First-principles data

OFR2 predicts that tetragonal barium molybdate has a theoretical largest energy gap near the Fermi level of 4.102 eV and a theoretical energy gap between occupied and unoccupied states of 4.102 eV. Experiment gives it an optical gap of 4.3 eV (scheelite, powder, solid-state synthesis at 900 C, crystallite size 154 nm, UV-Vis absorption). r2SCANh gives neutral selenium on the tin site (next to 1 S and 5 Se) in Sn2Ge2SSe7 in Pm (24-atom cell) a theoretical largest energy gap near the Fermi level of 0.831 eV and a theoretical energy gap between occupied and unoccupied states of 0.831 eV. DFT (PBEsol) predicts that potassium at the rubidium position in rubidium calcium fluoride (RbCaF3) in P4/mbm (1 in 6) has a theoretical largest energy gap near the Fermi level of 6.601 eV and a theoretical energy gap between occupied and unoccupied states of 6.601 eV. Experimentally, undoped RbCaF3 (Pm-3m) has a band gap of 10.9 eV. DFT (PBEsol) predicts that BaCaMgTe3 in Cmcm has a theoretical largest energy gap near the Fermi level of 1.334 eV and a theoretical energy gap between occupied and unoccupied states of 1.334 eV. HSE06 hybrid DFT gives a neutral cadmium vacancy (site 6 of 6) in ordered CdS0.5Se0.5 in Pmm2 (32-atom cell) a theoretical largest energy gap near the Fermi level of 1.632 eV and a theoretical energy gap between occupied and unoccupied states of 0.000 eV. HSE06 hybrid DFT gives Re substituting for Li (site 1 of 2) in hexagonal LiO in P63/mmc (1 in 16) a theoretical largest energy gap near the Fermi level of 2.525 eV and a theoretical energy gap between occupied and unoccupied states of 2.276 eV. Measurements on undoped LiO (P63/mmc) find an optical gap of 3.0 eV (powder, 295 K, UV/Vis diffuse reflectance). r2SCAN+D3(BJ)-ATM gives aluminum at the tin position in Mg2SnZnO4 in Pm (1 in 4) a theoretical largest energy gap near the Fermi level of 2.104 eV and a theoretical energy gap between occupied and unoccupied states of 0.000 eV. HSE06 hybrid DFT gives a neutral nitrogen vacancy (next to 1 Al and 5 Sc) in YSc4AlN6 in Pm (24-atom cell) a theoretical largest energy gap near the Fermi level of 0.705 eV and a theoretical energy gap between occupied and unoccupied states of 0.000 eV. r2SCAN+D3(BJ) predicts that HfSn3S8 in Pm has a theoretical largest energy gap near the Fermi level of 0.587 eV and a theoretical energy gap between occupied and unoccupied states of 0.587 eV. DD-PBE0 predicts that neutral yttrium on the antimony site in YPb2SbO6 in C2/m (40-atom cell) has a theoretical largest energy gap near the Fermi level of 1.865 eV, a theoretical energy gap between occupied and unoccupied states of 1.109 eV, a total spin magnetic moment of the cell of 2 μ_B and a highest spin moment of any atom of 0.354 μ_B. DFT-LDA predicts that kesterite CZTS (remark: doubtful) has a theoretical largest energy gap near the Fermi level of 0.226 eV. HSEsol predicts that selenium at the oxygen position in cubic inverse perovskite Ca3GeO (1 in 8) has a theoretical largest energy gap near the Fermi level of 0.562 eV and a theoretical energy gap between occupied and unoccupied states of 0.562 eV. Experiment gives undoped Ca3GeO (Imma) a band gap of 0.8 eV (powder, diffuse reflectance). DD-r2SCANH gives a neutral rubidium self-interstitial in Cs2RbAlCl6 in Fm-3m (30-atom cell) a theoretical largest energy gap near the Fermi level of 4.692 eV, a theoretical energy gap between occupied and unoccupied states of 2.878 eV, a total spin magnetic moment of the cell of 1 μ_B and a highest spin moment of any atom of 0.475 μ_B. M06-2X gives ScAgCr2O8 in I-4m2 a theoretical largest energy gap near the Fermi level of 4.711 eV and a theoretical energy gap between occupied and unoccupied states of 4.711 eV. r2SCAN0 gives LuGaB2O6 in R-3 a theoretical largest energy gap near the Fermi level of 8.059 eV and a theoretical energy gap between occupied and unoccupied states of 8.059 eV. LC-ωPBE predicts that tellurium at the scandium position in thortveitite (scandium disilicate) in C2/m (1 in 8) has a theoretical largest energy gap near the Fermi level of 7.377 eV, a theoretical energy gap between occupied and unoccupied states of 7.377 eV, a total spin magnetic moment of the cell of 1 μ_B and a highest spin moment of any atom of 0.310 μ_B.